* CaPdTl (P-62m, hexagonal): r2SCAN heat of formation -0.61 eV per atom
* layered LiCrO2 (R-3m, rhombohedral): HSE06 highest magnetic moment on any atom 2.43 μB, saturation magnetization 0.00 T, ferromagnetic stabilization energy relative to the lowest competing magnetic order -49 meV per magnetic atom; vs experimental value: ordered moment = 2.68 μB (for Cr, neutron diffraction)
* TiAl (Cmcm): r2SCAN heat of formation -0.39 eV per atom; vs experimental value: TiAl (P4/mmm): formation enthalpy = -72.4 kJ/mol, or -0.37519 eV/atom (from fcc Al and alpha-Ti)
* 3R β-CuSCN (R3m): r2SCAN net magnetization 0.00 μ_B/atom
* RbLi3S2 (C2/m, monoclinic): r2SCAN net magnetization 0.00 μ_B/atom
* Sc4Zr4Pt7Cu (P-43m, cubic): r2SCAN computed bandgap 0.00 eV
* rhombohedral CaUO4: r2SCAN mass density 7.44 g/cm^3, energy above the convex hull of competing phases -122 meV per atom, cohesive energy 6.63 eV per atom; vs experimental value: density = 7.45 g/cm³
* Y2ZnH2 (I4/mmm, tetragonal): PBEsol phonon-limited resistivity along the most conductive direction at 300 K 19.68 μΩ-cm, maximum-to-minimum directional resistivity ratio 4.13, phonon contribution to the electrical resistivity at 77 K (Ziman formula) 4.52 μΩ-cm, temperature coefficient of the phonon-limited resistivity at 300 K 0.369 % per K, τ_Drude(300 K) 12.3 fs, ħω_p (PBEsol) 3.89 eV
* HfZrO2Se2 (R3, rhombohedral), gap: G0W0, wavelength: 589, thickness: 500: r2SCAN with independent particles and G0W0's gap, at 589 nm refractive index n at 589 nm (below the direct band gap) 2.81, birefringence at 589 nm (if below the direct band gap) 0.000
* Y2TeF4 (R-3m, rhombohedral): r2SCAN heat of formation -3.77 eV per atom
* cubic ReO3: r2SCAN phonon-limited resistivity along the most conductive direction at 300 K 5.96 μΩ-cm, maximum-to-minimum directional resistivity ratio 1.00, Ziman resistivity ρ_e-ph at T = 77 K (r²SCAN) 0.34 μΩ-cm, temperature coefficient of the phonon-limited resistivity at 300 K in r2SCAN 0.56 % per K, Drude mean free time of electrons at 300 K from the r2SCAN functional 23.8 fs, intraband plasma energy at the r2SCAN level 5.88 eV; vs experimental value: plasma energy = 5.5 eV
* AlGeSe (R-3m, rhombohedral): r2SCAN electron DOS mass 1.69 m0, minimum directional electron effective mass 0.48 m0, electron effective mass in the heaviest direction 0.61 m0, splitting between the lowest and next conduction bands at the conduction band minimum 0.33 eV, valence-band DOS effective mass 1.62 m0, hole effective mass in the lightest direction 0.28 m0
* TlInSiSe4 (I-4, tetragonal): r2SCAN+rVV10 mean atomic volume 28.6 Å^3/atom
* Ca3La(BO3)3 (Amm2, orthorhombic): PBEsol mean atomic volume 12.6 Å^3/atom
* CdCN2 (R-3m, rhombohedral): r2SCAN mass density 4.79 g/cm^3, energy above the convex hull of competing phases -13 meV per atom, cohesive energy 4.59 eV per atom
* CsYTe2 (P63/mmc, hexagonal): r2SCAN+rVV10 Fröhlich α_e 1.53, electron Fröhlich polaron binding energy E_pol 31.5 meV, Fröhlich α_h 1.96, large hole polaron binding energy 39.2 meV, average LO phonon energy 20 meV, static dielectric constant ε_0 in the Fröhlich polaron model 11.2
* SiBrCl (P21/m, monoclinic): r2SCAN+D4 heat of formation -0.94 eV per atom
* LiMnN2 (P63/mmc, hexagonal): r2SCAN mass density 4.72 g/cm^3, energy above the convex hull of competing phases 180 meV per atom, cohesive energy 3.96 eV per atom
* Pd3Tl2Se2 (R-3m, rhombohedral): r2SCAN+rVV10 mass density 10.16 g/cm^3, energy above the convex hull of competing phases -22 meV per atom, cohesive energy 3.75 eV per atom, Fermi-level density of states 0.47 per eV per atom
* LiGa2Al2 (I4/mmm): r2SCAN r2SCAN resistivity of a square wire of width 8 nm at 300 K 22.8 μΩ-cm
* ScOI (Pmmn, orthorhombic): r2SCAN mean atomic volume 23.9 Å^3/atom
* NaSbSCl2 (Cmcm, orthorhombic): r2SCAN net magnetization 0.00 μ_B/atom
* LiScSi (P-62m, hexagonal): r2SCAN width of the energy window where the principal components of Re ε differ in sign 0.00 eV, CIE 1976 a,b chroma 3, L* colour parameter 78, color coordinate a* 1, b* value -2, lowest of the three principal plasma energies 1.35 eV
* antiperovskite Ca3AuN, at: M: PBEsol, harmonic GGA-PBEsol frequency ω of the lowest phonon branch at q = M (imaginary values listed as negative) -32 cm-1